DFT (r2SCAN) predicts that the (120) facet of Fe4Ni5Al10 (I4/m) has a surface energy of 1.89 J/m2.
DFT (r2SCAN) predicts that AgNiVO4 (P4_122) has a density of 5.90 g/cm³, an energy above competing phases of 62 meV/atom and a cohesive energy of 5.00 eV/atom.
r²SCAN+rVV10 gives Al8Cr7Se20 (C2/m) a volume of 22.6 Å³/atom.
DFT (r2SCAN) gives La4MgAl2O10 (I4/mmm) (ISPIN = 1) an energy of formation of -3.50 eV/atom.
r²SCAN+rVV10 gives La3Pt3Bi4 (I-43d) a volume of 26.3 Å³/atom.
an estimate of Ce³⁺'s light (r²SCAN+U ΔSCF and a learned potential's force constants) gives La2MgAl2O7 (P-42_1m) an estimated Stokes shift of Ce³⁺ of 0.32 eV and an estimated width of each of Ce³⁺'s two emission bands at 300 K of 234 meV.
r²SCAN+rVV10 predicts that ordered Ga1.5Al0.5Se3 (P2/m) has a density of 4.69 g/cm³ and a cohesive energy of 3.55 eV/atom.
DFT (r2SCAN) gives the (211) facet of OsGe (P2_13) (remark: may be polar) a surface energy of 1.84 J/m2.
r²SCAN+rVV10 predicts that Mg3CrGa12As16 (I-43m) has a bulk modulus of 67 GPa.
DFT (r2SCAN) predicts that Zr2Ta3 (P4_2/mnm) (ISPIN = 1) has a density of 12.11 g/cm³, a cohesive energy of 6.96 eV/atom and a states at Fermi level of 1.138 per eV per atom.
DFT (r2SCAN) gives the (130) facet of Pd2Pt3Al2 (Ibam) a surface energy of 1.64 J/m2.
DFT (r2SCAN) predicts that the (102) facet of Sr9Ge2S8 (P2) has a surface energy of 0.37 J/m2.
hybrid DFT (HSE06) gives LiLa3SnTe3 (Cc) a calculated band gap of 0.28 eV.
DFT (r2SCAN) predicts that MgZrZn4 (F-43m) has a density of 6.41 g/cm³, a cohesive energy of 2.37 eV/atom and a states at Fermi level of 0.463 per eV per atom.
a learned potential, on a structure that the potential relaxed and DFT didn't gives Na2FeCo3Al6Si2 (P4mm) a volume by a learned potential, on a structure that it relaxed and DFT didn't of 15.12 Å³ per atom, a formation energy by a learned potential, on a structure that it relaxed and DFT didn't of -0.285 eV per atom and an energy above rivals by a learned potential, on a structure that it relaxed and DFT didn't of 101 meV per atom.
DFT (r2SCAN) predicts that TaMnFeSi (F-43m) has a bulk modulus of 271 GPa.
the study of a defect (r²SCAN, against HSE06's band edges, with one trapped carrier's self-interaction removed) gives a Li_Zn center in ordered Zn2BeSn1.25Si1.75N6 (P1) a defect's formation energy in mid-gap, under the growth that favours it of 0.73 eV.
r²SCAN+rVV10 gives GaAl2N3 (Cmc21) a net moment of 0.00 μB/atom.
r²SCANh predicts that Mg3Ga2Te4O18 (P321) has a net moment of 0.00 μB/atom.
r²SCAN+rVV10 gives CaMg3Te4 (R-3m) an energy of formation of -1.22 eV/atom.
r²SCAN+rVV10 predicts that HgMoSe2 (P-6m2) has a density of 8.41 g/cm³, an energy above competing phases of 21 meV/atom and a cohesive energy of 3.58 eV/atom.
hybrid DFT (HSE06) predicts that ferroelectric lithium tantalate (R3c) has a calculated band gap of 5.42 eV. As measured, it has an optical gap of 4.64 eV (single crystal, optical absorption).
r²SCAN+rVV10 predicts that NaLiCN2 (P4/nmm) has a volume of 12.1 Å³/atom.
DFT (r2SCAN) gives the (114) surface of CrFe2Co4Pt9 (P4/mmm) a surface energy of 1.81 J/m2.
DFT (r2SCAN) predicts that MgAlVO4 (P4_122) (remark: the magnetic order is undecided) has a net moment of 0.00 μB/atom.
r²SCAN+rVV10 gives Ta7Se2S (Cm) a density of 13.36 g/cm³, an energy above competing phases of 48 meV/atom, a cohesive energy of 7.19 eV/atom and a states at Fermi level of 0.46 per eV per atom.
hybrid DFT (HSE06) gives chromia (R-3c) an energy of formation of -2.35 eV/atom. When Cr2O3 (R-3c) is measured, the formation enthalpy is -1140 kJ/mol (trigonal, 298 K).
r²SCAN+rVV10 predicts that ordered Cs0.5Rb0.5Ni9In8Sb2 (R3m) (remark: the magnetic order is undecided) has a net moment of 0.02 μB/atom.
DFT (r2SCAN) gives the (111) surface of Na7Li (P4/nmm) a surface energy of 0.26 J/m2.
r²SCAN0 predicts that neodymium oxychloride (P4/nmm) (remark: 4f levels left out) has a calculated band gap of 7.16 eV. As measured, NdOCl (P4/nmm) has a band gap of 4.57 eV (nanostructure).
DFT (r2SCAN) predicts that HfMnP (Pnma) has a volume of 14.3 Å³/atom.
hybrid DFT (HSE06) gives lithium bismuthate (Pccn) a net moment of 0.00 μB/atom.